| Compound | Symmetry | Case | observed | Method | Result |
|---|---|---|---|---|---|
| OsRe2I9 | P21/m | - | - | HSE06 hybrid DFT | computed band gap 1.09 eV |
| LiAc2I3 | I4/mmm | - | - | r2SCAN meta-GGA | shear modulus 11 GPa; Young's modulus 28 GPa |
| Al$_5$MgNb$_2$ScZr | R-3m | - | - | r2SCAN meta-GGA | net magnetic moment 0.00 μB per atom |
| Na3AlTe3 | Cmc21 | - | Na3AlTe3 (P21/c): volume 31.50 Å³/atom (diffraction) | r²SCAN+rVV10 | volume 32.3 Å³ per atom |
| Au-Hf-Al compound Au$_2$HfAl | Fm-3m | (211) facet | - | r2SCAN meta-GGA | surface energy 1.34 J/m² |
| scandium tantalum nitride (Sc$_2$TaN$_3$) | Pnma | (101) facet | - | r2SCAN meta-GGA | work function 1.80 eV |
| Th-Au-In compound ThAuIn | F-43m | - | - | r2SCAN meta-GGA | density 11.02 g/cm³; energy above competing phases -72 meV/atom; cohesive energy 4.63 eV/atom |
| SrCoAl4 | Pmma | (102) surface, no spin | - | r2SCAN meta-GGA | surface energy 1.19 J/m² |